{"compound": "monoclinic Sn4Se3Te", "space_group": "Pm, no. 6", "system": "lattice fixed to that of Ge4Se3Te", "method": "HSE", "calculated bandgap [eV]": 0.00}
{"compound": "rhombohedral BeZn6Te7", "space_group": "R3, no. 146", "method": "GGA-PBEsol", "electron band mass [mₑ]": 0.10}
{"compound": "trigonal InGaNSb", "space_group": "P3m1, no. 156", "system": "at p = 3 GPa", "method": "r²SCAN", "lattice parameter a [Å]": 3.377, "unit-cell parameter c [Å]": 15.99, "crystallographic density D_x [g cm⁻³]": 6.735, "average nearest-neighbour interatomic distance [Å]": 2.319, "smallest first-neighbour distance of gallium [Å]": 1.884, "maximum first-shell bond length around gallium [Å]": 2.048}
{"compound": "tetragonal Cs2GeCl2At2", "space_group": "I4/mmm, no. 139", "method": "SCAN", "directionally averaged hole effective mass (harmonic mean) [mₑ]": 0.555}
{"compound": "triclinic C6H2B2Cl2O4", "space_group": "P-1, no. 2", "method": "HSE06+D3", "remark": "doubtful", "directionally averaged hole effective mass (harmonic mean) [mₑ]": 2.428}
{"compound": "tetragonal Tl2PBi", "space_group": "I-42d, no. 122", "method": "r²SCAN", "volume per atom [Å³ per atom]": 33.7}
{"compound": "orthorhombic Ba3Si2Ge2", "space_group": "Immm, no. 71", "method": "HSE", "calculated bandgap [eV]": 0.00}
{"compound": "tetragonal WPt7", "space_group": "I4/mmm, no. 139", "method": "SCAN", "remark": "doubtful: it includes the strain energy of another functional's geometry", "formation energy [eV/atom]": -0.17}
{"compound": "monoclinic HfTi2Se6", "space_group": "C2/m, no. 12", "system": "-2.4% (001) biaxial strain, out-of-plane dimension fixed", "method": "HSE", "remark": "doubtful", "calculated E_g (direct) [eV]": 0.507}
{"compound": "tetragonal ZrRu5Si4", "space_group": "P4/mmm, no. 123", "method": "GGA-PBEsol", "N(E) within ~0.2 eV of E_F [states/eV per atom]": 0.394}
{"compound": "cubic Ti6AgAu", "space_group": "Pm-3, no. 200", "method": "MS2", "calculated bandgap [eV]": 0.00}
{"compound": "CaHfN2", "space_group": "Pmmn", "method": "BLYP", "remark": "without LO-TO splitting", "highest optical phonon frequency at Γ [cm⁻¹]": 736}
{"compound": "cubic HfCoNi4", "space_group": "F-43m, no. 216", "system": "lattice fixed to that of HfPtNi4", "method": "PBEsol+DMFT", "calculated bandgap [eV]": 0.00}
{"compound": "Mg2Co2Ga", "space_group": "Immm", "method": "r²SCAN", "remark": "doubtful", "formation energy [eV/atom]": -0.02}
{"compound": "hexagonal NbO2 (niobium dioxide)", "space_group": "P-6m2, no. 187", "method": "r2SCAN+D3(BJ)", "N(E) within ~0.4 eV of E_F [states/eV per atom]": 0.591}
{"compound": "tetragonal SrPtGa2Si", "space_group": "I4mm, no. 107", "system": "at p = 2.5 GPa", "method": "PET-MAD-S 1.6 (machine-learned potential)", "volume per atom [Å³ per atom]": 19.2}
{"compound": "orthorhombic ScTi2As", "space_group": "Cmcm, no. 63", "system": "lattice fixed to that of ScZr2As", "method": "r²SCAN", "N(E) within ~0.2 eV of E_F [states/eV per atom]": 1.234, "modulus of rigidity (Hill average) [GPa]": 42.98, "VRH-averaged elastic modulus E [GPa]": 101.5, "isotropic Poisson ratio (VRH)": 0.181, "longitudinal wave velocity of the polycrystalline aggregate [km s⁻¹]": 5.094, "transverse sound velocity v_t of the polycrystalline aggregate [km s⁻¹]": 3.179}
{"compound": "rhombohedral As (arsenic)", "space_group": "R-3m, no. 166", "method": "HSE06+D3(BJ)", "volume per atom [Å³ per atom]": 21.4, "expt.": "As (Cmce): volume 22.13 Å³/atom (diffraction)"}
{"compound": "MnCr2SiSe6", "space_group": "R3", "system": "-2% biaxial strain in the (0001) plane", "method": "r²SCAN", "largest single-site spin moment (m_max) [μ_B]": 4.372, "energy relative to the unstrained structure [meV/atom]": 7.574, "mean in-plane stress σ_∥ (positive = tensile) [GPa]": -3.010}
{"compound": "rhombohedral CoGeO3 (cobalt metagermanate)", "space_group": "R32, no. 155", "method": "r²SCAN", "modulus of rigidity (Hill average) [GPa]": 82.25, "VRH-averaged elastic modulus E [GPa]": 218.9, "single-crystal elastic constant C11 [GPa]": 342.6, "single-crystal elastic constant C12 [GPa]": 191.1, "single-crystal elastic constant C13 [GPa]": 129.5, "single-crystal elastic constant C33 [GPa]": 357.1}
{"compound": "VCoGe", "space_group": "F-43m", "method": "GGA-PBEsol", "formation energy [eV/atom]": -0.44}
{"compound": "murdochite-type Mg6MnO8", "system": "[001] axis strained uniaxially by -0.5%", "method": "r²SCAN", "magnetic moment per atom [μB per atom]": 0.20}
{"compound": "orthorhombic Rb8AgAuBr6", "space_group": "Immm, no. 71", "method": "r²SCAN", "remark": "doubtful", "electron band mass [mₑ]": 0.78}
{"compound": "rhombohedral Cd4ZnO5", "space_group": "R3m, no. 160", "method": "WC", "remark": "doubtful: it includes the strain energy of another functional's geometry", "formation energy [eV/atom]": -1.04}